DFT results

ZrMnNi (Amm2) / r²SCAN / largest atomic moment: 3.29 μB / magnetisation: 0.66 T / size of the spin polarisation at Fermi level: 12 % / lead of parallel spins over the best other order: 22 meV per magnetic atom
Mn2AlSi (I4/mmm) / r²SCAN / largest atomic moment: 2.99 μB / magnetisation: 0.00 T / size of the spin polarisation at Fermi level: 0.00 % / lead of parallel spins over the best other order: -52 meV per magnetic atom
cubic Laves phase ZrCo$_2$ / r²SCAN / largest atomic moment: 1.39 μB / magnetisation: 0.56 T / size of the spin polarisation at Fermi level: 33 % / lead of parallel spins over the best other order: 49 meV per magnetic atom
CeSi (Pnma) / r²SCAN+rVV10 (remark: the magnetic order is undecided) / largest atomic moment: 1.03 μB / magnetisation: 0.00 T / size of the spin polarisation at Fermi level: 0.00 % / lead of parallel spins over the best other order: -3 meV per magnetic atom; vs lab value: saturation moment per atom = 0.875 μB (orthorhombic FeB-type, single crystal)
CrMnCoSi (No. 216) / r²SCAN / largest atomic moment: 2.22 μB / magnetisation: 0.52 T / size of the spin polarisation at Fermi level: 100 %
MoPt2-type VPt$_2$ / r²SCAN / largest atomic moment: 1.11 μB / magnetisation: 0.00 T / size of the spin polarisation at Fermi level: 0.00 % / lead of parallel spins over the best other order: -53 meV per magnetic atom
CuMnCl$_3$ (No. 62) / r²SCAN+U+rVV10 / largest atomic moment: 4.47 μB / magnetisation: 0.00 T / lead of parallel spins over the best other order: -1 meV per magnetic atom
Sr2Ga (C2/m) / r²SCAN+rVV10 / largest atomic moment: 0.08 μB / magnetisation: 0.00 T / size of the spin polarisation at Fermi level: 0.00 % / lead of parallel spins over the best other order: -34 meV per magnetic atom
Gd$_2$FeSbO$_7$ (No. 74) / r²SCAN+U (remark: the magnetic order is undecided) / largest atomic moment: 6.85 μB / magnetisation: 0.00 T / lead of parallel spins over the best other order: -21 meV per magnetic atom
Ho$_2$V$_2$O$_7$ pyrochlore / r²SCAN+rVV10 (remark: 4f moments left out) / largest atomic moment: 0.83 μB / magnetisation: 0.19 T / lead of parallel spins over the best other order: 9 meV per magnetic atom
Rb$_{24}$La$_7$MoSb$_{16}$O$_{48}$ (No. 164) / r²SCAN (remark: the magnetic order is undecided) / largest atomic moment: 1.77 μB / magnetisation: 0.02 T
AlMoO$_4$ (No. 65) / r²SCAN / largest atomic moment: 0.31 μB / magnetisation: 0.00 T / lead of parallel spins over the best other order: -31 meV per magnetic atom
GdTaRu$_2$ (No. 225) / r²SCAN (remark: the magnetic order is undecided) / largest atomic moment: 7.02 μB / magnetisation: 1.17 T / size of the spin polarisation at Fermi level: 19 % / lead of parallel spins over the best other order: 4 meV per magnetic atom
Co$_2$VTe$_2$ (No. 62) / r²SCAN+rVV10 (remark: the magnetic order is undecided) / largest atomic moment: 1.17 μB / magnetisation: 0.00 T / size of the spin polarisation at Fermi level: 0.00 %
Zr$_4$Cu$_2$N (No. 227) / HSE (remark: the magnetic order is undecided) / largest atomic moment: 0.15 μB / magnetisation: 0.15 T
TiTaC (No. 156) / r²SCAN / largest atomic moment: 0.14 μB / magnetisation: 0.15 T / size of the spin polarisation at Fermi level: 35 %